DFT results

Calculations on neutral interstitial H (H_{i}) in OsCoAcO6 (P312) (27-atom supercell, referenced to the pure elements) with DFT (r2SCAN) yield a defect formation energy of -0.5 eV.

Calculations on P at the O position (P_{O}) (site 1 of 4) in Ga4CaO7 (C2/c) (on 1 of 14 sublattice sites) with DFT (LDA) (remark: doubtful: the k-mesh, or the interpolation on it, may be too coarse) yield a calculated largest energy gap near the Fermi level of 0.362 eV.

Calculations on the (001) surface of Ba2NiO4 (I4/mmm) (19.3 Å film) with OFR2 yield an electron work function of 2.9 eV.

Calculations on the (110) surface of TaNbVW (F-43m) (11.2 Å film) with hybrid DFT (HSE06) yield a calculated band gap Eg of 0.0 eV.

With r2SCAN+rVV10, we obtain for Mo at the Cu position (Mo_{Cu}) in delafossite copper(I) gallium oxide (dopant: Mo, 14.3%) a net spin magnetic moment per cell of 5 μ_B.

With r2SCAN+SOC, we obtain for the SnAu2In2 (010) surface (P21/m) (film thickness 9.4 Å) an electron work function of 4.5 eV.

When Nd2O2S (P-3m1) is measured, the band gap is 4.28 eV (optical band gap). Calculations on Nd2O2S (neodymium oxysulphide) (P-3m1) with PBEsol+SOC yield a calculated band gap Eg of 0.0 eV.

Calculations on the Ga2Co2Y (100) surface (P4/nmm) (film thickness 4.0 Å) with DFT (PBEsol) yield a surface energy γ of 1.4 J m⁻².